Calculated properties

When AgGa(IO3)4 (P-1) is calculated with r²SCAN+rVV10, the rate of change of the band gap with pressure is 12.1 meV/GPa, the calculated hydrostatic deformation potential of the gap (dE_g/dlnV) is -0.53 eV, the calculated direct-gap volume deformation potential aV is -0.51 eV and the incompressibility K is 43.4 GPa. When Cu4Si (I4/m) is calculated with r2SCAN meta-GGA, the 16 component of the elastic stiffness tensor in Voigt notation is -33.5 GPa. We ran r2SCAN meta-GGA on SrPdPtIn5 (Imm2) and found that its Pd 4d electron count per atom (filled states) is 9.4, its band center ε_4d − EF of occupied Pd states is -3.37 eV, its Pt 5d electron count per atom (filled states) is 9.1, its band center ε_5d − EF of occupied Pt states is -3.41 eV, its In 5s electron count per atom (filled states) is 1.1 and its band center ε_5s − EF of occupied In states is -5.71 eV. When HfRh5As (P4/mmm) is calculated with r2SCAN meta-GGA, the plasma energy ħω_p is 4.66 eV, the vF,rms is 4.48 ×10⁵ m/s, the ρ0λ product is 11.6 ×10⁻¹⁶ Ω m², the minimum plasma frequency is 4.40 eV, the Drude plasma energy (maximum over directions) is 5.14 eV and the figure of merit ρλ along the optimal transport axis is 9.48 ×10⁻¹⁶ Ω m². We ran r2SCAN meta-GGA on Hf4MnIn3 (P4/mmm) and found that its 11 component of the elastic stiffness tensor in Voigt notation is 195 GPa, its 12 component of the elastic stiffness tensor in Voigt notation is 49.4 GPa, its 13 component of the elastic stiffness tensor in Voigt notation is 76.6 GPa, its 33 component of the elastic stiffness tensor in Voigt notation is 141 GPa, its 44 component of the elastic stiffness tensor in Voigt notation is 80.1 GPa and its 66 component of the elastic stiffness tensor in Voigt notation is 40.4 GPa. Experimentally, Ag2CrO4 (Pnma) has a bulk modulus of 52 GPa (powder, 295 K, X-ray diffraction in a diamond-anvil cell to 3.5 GPa). When Ag2CrO4 (Fddd) is calculated with r2SCAN meta-GGA, the rate of change of the band gap with pressure is -44.7 meV/GPa, the calculated hydrostatic deformation potential of the gap (dE_g/dlnV) is 2.46 eV, the calculated direct-gap volume deformation potential aV is 2.46 eV and the incompressibility K is 55.1 GPa. When PdGaAl (I4mm) is calculated with r2SCAN meta-GGA, the average Pd Bader charge is -1.34 e, the average Ga Bader charge is -0.15 e and the average Al Bader charge is 1.48 e. We ran r²SCAN + SOC on tartaric acid (P-1) and found that its valence-band spin-splitting energy is 0.00 meV, its valence-band spin-splitting constant is 0.00 eV Å, its spin splitting of the conduction band is 0.00 meV and its spin-splitting parameter α of the conduction band is 0.00 eV Å. When YTi2Pt2In3 (Amm2) is calculated with r2SCAN meta-GGA, the DOS(EF) is 0.39 per eV per atom. When InRhPuO6 (P-31c) is calculated with r²SCAN+U, the principal EFG component Vzz at the O site is -8.35 ×10²¹ V/m², the ηQ(O) is 0.67, the absolute value of the nuclear quadrupole coupling constant of oxygen is 5.17 MHz and the position of the highest-frequency peak in the oxygen NQR spectrum is 1.44 MHz. We ran r2SCAN meta-GGA on Y3Pt12Ga (P4/mmm) and found that its spectral reflectance R(λ) at 450 nm is 65 %, its spectral reflectance R(λ) at 550 nm is 56 %, its spectral reflectance R(λ) at 633 nm is 51 % and its spectral reflectance R(λ) at 650 nm is 50 %. When Ba2Sc2O5 (Ima2) is calculated with r2SCAN meta-GGA, the average Ba Bader charge is 1.53 e, the average Sc Bader charge is 2.02 e and the average O Bader charge is -1.42 e. We ran r²SCAN+U on Tl2PbPu3O12 (P-1) and found that its ΔE_hull is 215 meV atom⁻¹ and its ρ is 8.41 g cm⁻³. We ran r²SCAN+U on Cs3NpF6 (C2/m) and found that its ΔE_hull is 16 meV atom⁻¹ and its ρ is 4.90 g cm⁻³. We ran r2SCAN meta-GGA on Ba2Au3Al5 (Ibam) and found that its minimum Au–Al interatomic distance is 2.64 Å and its minimum Ba–Al interatomic distance is 3.46 Å. When YAuBi2 (I4/mmm) is calculated with r²SCAN+rVV10, the volume per atom is 25.8 A^3/atom. We ran r²SCAN+rVV10 on CaBi2S4 (Cmcm) and found that its ΔE_hull is 49 meV atom⁻¹, its crystal binding energy relative to isolated atoms is 3.79 eV atom⁻¹, its ρ is 5.58 g cm⁻³ and its DFT+SOC formation energy is -0.886 eV atom⁻¹. We ran r2SCAN meta-GGA on Ti3Ta2Nb2 (C2/m) and found that its DOS(EF) is 1.54 per eV per atom. We ran r²SCAN+rVV10 on Tl4OF2 (I-42m) and found that its volume per atom is 22.5 A^3/atom. We ran r²SCAN+rVV10 on Y3In3HfSe8 (R-3m) and found that its B/G is 1.49, its vl is 3.59 km/s, its shear sound velocity is 2.14 km/s, its average acoustic velocity is 2.37 km/s, its ΘD is 230 K and its minimum phonon thermal conductivity is 0.47 W/m·K. When La2RhIrAs2O2 (P-4m2) is calculated with r2SCAN meta-GGA, the compression modulus is 105 GPa. When SrBON (P21/c) is calculated with r2SCAN meta-GGA, the rate of change of the band gap with pressure is 65.9 meV/GPa, the calculated hydrostatic deformation potential of the gap (dE_g/dlnV) is -5.09 eV, the calculated direct-gap volume deformation potential aV is -5.09 eV and the incompressibility K is 77.4 GPa. We ran r²SCAN+U on sodium cobalt carbonophosphate (P21) and found that its formation energy from the elements is -2.12 eV atom⁻¹. When BaLuCo4O7 (Pna21) is calculated with HSE06 hybrid DFT, the calculated bandgap energy is 1.95 eV.